First-principles data

DFT (LDA) gives InBAs2 in P-4m2 (+4.5% biaxial strain in the (001) plane, other dimensions held) (remark: without LO-TO splitting) a maximum zone-center phonon frequency (no LO-TO splitting) of 541 cm^-1. rev-vdW-DF2 gives SbMnO3 in I4mm a ρ of 6.059 g cm⁻³, an average nearest-neighbor distance ⟨dNN⟩ of 1.985 angstrom, a cell parameter a of 5.161 angstrom, a c-axis length of 9.246 angstrom and a ⟨dNN⟩ (Mn site, 5-fold coordination) of 1.921 angstrom. rev-vdW-DF2 gives ReSnTe4 in P-6m2 an average volume per atom of 28.4 Å³/atom. GFN1-xTB (tight binding) predicts that AlGa3NAs3 in Pm has an average volume per atom of 20.2 Å³/atom. PBE+D3(BJ) gives ordered W0.25Mo0.75S2 in P-6m2 a hole effective mass (harmonic mean over directions) of 0.718 m_0, a polycrystalline shear modulus in the Voigt-Reuss-Hill approximation of 46.05 GPa, an aggregate Young's modulus Y (VRH) of 110.9 GPa, a C11 of 236.5 GPa and a C12 of 54.58 GPa. SevenNet-l3i5 (machine-learned potential) predicts that Na2KAsO4 in I-42m has a C44 of 24.56 GPa, a νH of 0.298, a polycrystalline longitudinal elastic wave velocity vl of 4.721 km/s, a speed of sound (shear waves, polycrystal) of 2.534 km/s and a Debye temperature from elastic constants of 335.5 K. GW (G0W0@PBE) gives epsilon-FeSi ((111) biaxial strain, ε = -1%) (remark: doubtful: the gap is so narrow that the bands may be crossed or inverted) a calculated smallest direct gap of 0.152 eV. Experiment gives unstrained FeSi (cubic FeSi (B20), P213) a smallest direct gap of 0.07 eV (single crystal, 7 K, spectroscopic ellipsometry). PET-MAD-S 1.6 (machine-learned potential) predicts that a sheet of WVS2Se2 (uniaxially strained in-plane by +2%, normal to a shortest lattice vector) has an energy difference ΔE with respect to the unstrained lattice of 3.599 meV per atom and an in-plane uniaxial stress (+ tensile, − compressive) of 1.872 N/m.